Computed values

| Formula | Space group | System | Theory | Remark | Result | experiment |
|---|---|---|---|---|---|---|
| CdZn₂SeTe₂ | Cm | - | Stillinger-Weber (force field) | - | arithmetic mean of the Voigt and Reuss shear moduli 25.19 GPa; modulus of elasticity (Hill average) 66.06 GPa; Voigt-Reuss-Hill Poisson ratio ν_VRH 0.311; polycrystalline longitudinal sound velocity 4.019 km/s; polycrystalline shear wave velocity 2.103 km/s; ΘD (elastic) 230.5 K | - |
| wurtzite boron nitride | - | - | GGA-PBE | - | arithmetic mean of the Voigt and Reuss shear moduli 383.2 GPa; modulus of elasticity (Hill average) 856.5 GPa; elastic tensor component C11 926.7 GPa; elastic tensor component C12 129.3 GPa; elastic tensor component C13 58.45 GPa | BN (cubic, F-43m): shear modulus 405 GPa (polycrystal, 298 K, binderless sintered, grain size 2-12 um); BN (phase not stated): Young's modulus 82.7 GPa (ceramic, 294 K, 0 to 5% porosity) |
| CoCuAl₂ | P4/mmm | - | SevenNet-0 (machine-learned potential) | doubtful: it relaxed to a cell whose proportions differ from the given one's by over 8% | arithmetic mean of the Voigt and Reuss shear moduli 36.86 GPa; modulus of elasticity (Hill average) 102.3 GPa; elastic tensor component C11 216.9 GPa; elastic tensor component C12 103.7 GPa; elastic tensor component C13 138.0 GPa; elastic tensor component C33 171.8 GPa | - |
| NaMgF3 | Cmcm | started as Cmcm | PET-MAD-S 1.6 (machine-learned potential) | - | arithmetic mean of the Voigt and Reuss shear moduli 38.42 GPa; modulus of elasticity (Hill average) 97.97 GPa; total-energy difference E − E_Pnma 27.32 meV per atom; Voigt-Reuss-Hill Poisson ratio ν_VRH 0.275; polycrystalline longitudinal sound velocity 6.230 km/s; polycrystalline shear wave velocity 3.471 km/s | NaMgF3 (Pnma): shear modulus 46.7 GPa (single crystal, Brillouin spectroscopy) |